Bi₂EuS₄ (Pnma) was studied in PBE+U, where its volume equals 26.5 Å³ per atom.
Ni₃Pd₃CoMn (P4̄m2) (under uniaxial strain of +1% in the [001] direction) was studied in PBEsol, where its volume equals 12.5 Å³ per atom.
cubic TiBaO₃ (under uniaxial strain of +2% in the [001] direction) was studied in MACE-MPA-0 (machine-learned potential), where its volume equals 13.2 Å³ per atom. When unstrained TiBaO3 (Pm-3m) is measured, the volume is 13.61 Å³/atom (diffraction).
MoZrN₂ (P3̄m1) was studied in rev-vdW-DF2, where its volume equals 11.1 Å³ per atom.
Within SevenNet-l3i5 (machine-learned potential), CdBa₂B₆O₁₂ (R3̄) is found to have a volume of 12.8 Å³ per atom.
MgZn3O4 (Pm) was studied in PBEsol, where its volume equals 11.9 Å³ per atom.
Within SevenNet-l3i5 (machine-learned potential), AlIn₄PSb₄ (P4mm) (at 4 GPa) is found to have a volume of 24.1 Å³ per atom.
Ga₂In₂SeTe₃ (Pmm2) (at 4.5 GPa) was studied in PBEsol, where its volume equals 24.1 Å³ per atom.
AgZr₂ (I4/mmm) (at 1.5 GPa) was studied in CHGNet 0.3.0 (machine-learned potential), where its volume equals 21.0 Å³ per atom. Measurements on AgZr2 (I4/mmm) at ambient pressure find a volume of 21.08 Å³/atom (diffraction).
NbAlSr₄O₈ (C2/m) was studied in PET-MAD-S 1.6 (machine-learned potential), where its volume equals 13.7 Å³ per atom.
Within GFN1-xTB (tight binding), corundum-type Ga₂O₃ (under uniaxial strain of -1.2% in the [0001] direction) is found to have a volume of 10.4 Å³ per atom. Measurements on unstrained Ga2O3 (C2/m) find a volume of 10.44 Å³/atom (273 K, diffraction).
Within BLYP, cubic perovskite RuCaO₃ (at 2.5 GPa) is found to have a volume of 12.3 Å³ per atom. In experiments on RuCaO3 (Pnma) at ambient pressure, the volume is 11.29 Å³/atom (diffraction).
HfPd2 (I4/mmm) (+2.4% biaxial strain in the (001) plane) was studied in PBE, where its volume equals 17.6 Å³ per atom.
Within PET-OMat-S (machine-learned potential), rutile (TiO₂) ((110) in-plane biaxial strain of +1.2%) is found to have a volume of 10.9 Å³ per atom. When unstrained TiO2 (P42/mnm) is measured, the volume is 10.41 Å³/atom (diffraction).
tetragonal perovskite HfSrO₃ was studied in PBEsol, where its volume equals 13.4 Å³ per atom.
K2PbHfO4 (P-3m1) was studied in PBEsol, where its volume equals 18.4 Å³ per atom.